DFT results

PBEsol+DMFT gives Hf at the Mn position in Heusler Co2MnGa (No. 225) (25% Hf) a largest local d moment surviving at long times in the paramagnet of 3.363 μ_B and a largest instantaneous d-electron local moment of 3.561 μ_B.
DFT-PBEsol gives Ag at the Ti position in Ti2TaNbCo12 (No. 123) (1 in 4) a lattice parameter a of 7.177 Å, a unit cell dimension c of 3.586 Å, a ⟨d⟩ from the doped site to its 12 NNs of 2.543 Å and a change in cell volume per atom of 2.491 %.
DFT-PBEsol gives a neutral vacant Ge site in RuNiGe4 (No. 69) (24-atom cell, from the pure elements) a ΔEf of 1.50 eV.
DFT-HSE06 gives a Ge2Sb2SeTe4(010) slab (No. 8) (5.9 Å film) a computed Eg^dir of 1.440 eV. In experiments on Ge2Sb2SeTe4 (alloy, R-3m), the band gap is 0.59 eV (film, FTIR reflectance and ellipsometry).
DFT-r2SCAN predicts that a ScInAlN3(010) slab (No. 15) (14.0 Å film) has a surface formation energy of 2.29 J/m².
DFT-HSE06 predicts that a HfZrSn(100) slab (No. 62) (11.7 Å film) has a density of states N(E) averaged over approximately EF ± 0.2 eV of 0.772 states/eV per atom.
DFT-r2SCAN gives Hf4Nb3WC6 (No. 1) a ΔEf of -0.86 eV atom⁻¹.
HSE12s predicts that AuBiTe (P213) has a computed electronic band gap of 0.00 eV.
DFT-HSE06 gives a La3PtCu(010) slab (No. 12) (8.1 Å film) (remark: doubtful: it includes the strain energy of another functional's geometry) a surface formation energy of 0.94 J/m².
r2SCAN+D3(BJ)-ATM predicts that La2ScInO6 (No. 14) has a ΔEf of -3.36 eV atom⁻¹.
r2SCAN-L gives a ScZr2In3(100) slab (No. 65) (13.2 Å film) a work function of 3.79 eV.
DFT-HSE06 gives the (100) surface of RbLiCl2 (P4/nmm) (11.8 Å film) a computed Eg^dir of 6.138 eV.
DFT (LDA) gives a Cd4AsSe2I(100) slab (No. 121) (12.4 Å film) (remark: doubtful: it includes the strain energy of another functional's geometry) a surface formation energy of 0.45 J/m².
DFT-r2SCAN predicts that the (10-10) surface of In2AlAs3 (P-3m1) (10.2 Å film) has a work function of 4.50 eV.
AK13 gives Ti at the Hf position (site 2 of 2) in Sr3CaHf4O12 (No. 6) (1 in 8) a computed widest band gap in the vicinity of the Fermi level of 3.597 eV and a computed energy gap between occupied and unoccupied states of 3.597 eV.
r2SCAN+D3(BJ)-ATM predicts that Sb at the Si position in Zn2GeSi2O8 (No. 12) (16.7% Sb) has a total magnetic moment per cell of 1 μ_B and a maximum spin magnetic moment on a single atom of 0.212 μ_B.
DFT-PBEsol predicts that Zr substituting for Zn in ZnTe (F-43m) (1 in 16) (remark: doubtful: the moment doesn't fit the electron count, so bands are partly filled on this k-mesh) has a total magnetic moment per cell of 1.75 μ_B and a maximum spin magnetic moment on a single atom of 0.948 μ_B.
DFT-HSE06 predicts that BaMgAg (No. 62) has a density of states N(E) averaged over approximately EF ± 0.4 eV of 0.617 states/eV per atom.
HSE12s predicts that a Ba2CaCu2ZnO6(101) slab (No. 123) (3.7 Å film) has a computed electronic band gap of 0.00 eV.
B1WC gives Mg6Zn2Se5STe2 (No. 42) a computed electronic band gap of 2.40 eV.
DFT-HSE06 gives the (110) surface of Ni3Fe (P4/mmm) (7.0 Å film) a magnetic moment per atom of 1.41 μB/atom.
r2SCAN+SOC predicts that a neutral vacant Zr site (site 3 of 4) in Zr7C2N5 (No. 12) (42-atom cell) has a density of states N(E) averaged over approximately EF ± 0.4 eV of 0.226 states/eV per atom.
PBE0@PBE gives a nanosheet of In6TeS3Se2 (No. 8) (2 layers) (remark: doubtful) an electron affinity of 4.19 eV.
DFT-HSE06 predicts that an IrCo2Pt(100) slab (No. 129) (5.6 Å film) has a density of states N(E) averaged over approximately EF ± 0.2 eV of 0.393 states/eV per atom and a spin polarization P close to the Fermi level of 12.53 %.
DFT-PBEsol predicts that ordered FeGa0.5Al0.5 (No. 225) has a density of states N(E) averaged over approximately EF ± 0.4 eV of 1.124 states/eV per atom, a spin polarization P close to the Fermi level of -56.40 % and a maximum spin magnetic moment on a single atom of 0.688 μ_B.
DFT-HSE06 gives a BaLa8Ir4(110) slab (No. 12) (12.3 Å film) a density of states N(E) averaged over approximately EF ± 0.2 eV of 0.622 states/eV per atom.
HSE12 gives NbMo2N3 (P6322) a computed electronic band gap of 0.00 eV.
HSE12s predicts that the (100) surface of Ga3Al2N2P3 (I-4m2) (3.6 Å film) (remark: doubtful: it includes the strain energy of another functional's geometry) has a surface formation energy of 0.64 J/m².
r2SCAN+rVV10 gives Cr substituting for Cu in Cu2O (Pn-3m) (1 in 16) a computed energy gap between occupied and unoccupied states of 0.138 eV.
PET-OMAD-S (machine-learned potential) gives InGaAl4P6 (No. 1) a K0 of 79 GPa.
HSE06+D3 predicts that a nanosheet of SnGeS2Se2 (No. 8) (2 layers) has a cleavage energy of 0.24 J/m².
PET-OMat-S (machine-learned potential) gives a neutral vacant Sb site in CaPt7Sb2P2 (No. 139) (24-atom cell, from the pure elements) a ΔEf of 2.30 eV.